Simulation summary

crystal & symmetry & system & method & remark & result & measured \\
\hline
trigonal Mn$_2$SSe & P3m1 & - & DFT-PBEsol & not the ground state & lattice parameter along the a axis 4.025 Å; c 6.532 Å; mass density 4.002 g/cm^3; avg. NN distance r$_{NN}$ 2.426 Å & - \\
trigonal GeBiGa$_3$Te$_7$ & P3m1 & under biaxial strain of +0.75% in the (0001) plane & r²SCAN+rVV10 & - & E(ε) − E(0) 0.891 meV/atom; average in-plane stress (σ$_{xx}$ + σ$_{yy}$)/2 (tensile > 0) 0.621 GPa & - \\
LaNi2In4 & Pnma & - & DFT-PBE & - & magnetization M 0.00 μ_B/atom & - \\
tetragonal PbZrBa$_2$O$_6$ & P4/mmm & - & revTPSS & - & calculated minimum direct band gap 0.696 eV & - \\
monoclinic SnSiGe$_2$ & Pm & - & DFT-PBEsol & - & electronic density of states near the Fermi level (within about 0.4 eV) 0.077 states/eV per atom & - \\
rhombohedral AlGa$_2$InO$_6$ & R3 & - & DFT-PBEsol & - & enthalpy of formation -2.15 eV per atom & - \\
TiO$_2$-II & - & under biaxial strain of -2.4% in the (010) plane & DFT-PBEsol & - & longest Ti bond length in the first coordination shell 2.091 Å; ε$_⊥$ (normal to the (010) plane) 2.615 % & - \\
rhombohedral FeNi & R$\bar{3}$m & - & DFT-PBE & - & cell volume per atom 11.3 Å3/atom & FeNi (P4/mmm): volume = 11.49 Å³/atom (diffraction) \\
rhombohedral AlGaAsSb & R3m & - & DFT (r2SCAN) & - & hole conductivity effective mass (directional harmonic mean) 0.150 mₑ & - \\
tetragonal CuS & P4$_2$/mmc & [110] axis strained by +1%, remaining dimensions unchanged & DFT-PBE & - & electronic density of states near the Fermi level (within about 0.2 eV) 0.402 states/eV per atom; avg. Fermi velocity v$_F$ 6.102 10⁵ m/s; E(ε) − E(0) 0.297 meV/atom; uniaxial stress σ (positive in tension) 0.737 GPa & - \\
rhombohedral Ga$_3$InP$_2$Sb$_2$ & R3m & - & PET-MAD-S 1.6 (machine-learned potential) & - & K$_0$ 58 GPa & - \\
Au3In2Bi & C2/m & - & PET-OMAD-S (machine-learned potential) & - & cell volume per atom 21.7 Å3/atom & - \\
rhombohedral MnCuSe$_2$ & R$\bar{3}$m & - & DFT-PBE & - & lattice parameter along the a axis 3.713 Å; c 18.19 Å; mass density 6.341 g/cm^3; avg. NN distance r$_{NN}$ 2.625 Å & - \\
trigonal SnGe$_2$SeTe$_2$ & P3m1 & - & MACE-MPA-0 (machine-learned potential) & - & elastic tensor component C$_{44}$ 14.35 GPa; ν$_H$ 0.305; polycrystalline longitudinal sound velocity 2.893 km s⁻¹; transverse acoustic velocity v$_T$ in polycrystalline form 1.534 km s⁻¹; Debye temperature from elastic wave velocities 166.7 K & - \\
cubic TaSi$_2$ & Fm$\bar{3}$m & - & PET-OMAD-S (machine-learned potential) & - & cell volume per atom 17.9 Å3/atom & TaSi2 (P6422): volume = 14.47 Å³/atom (diffraction) \\
monoclinic Li$_2$GeS$_3$ & Cc & +3.38% shear, axes [001] and [010] & HSE06@PBE & - & calculated minimum direct band gap 3.383 eV & - \\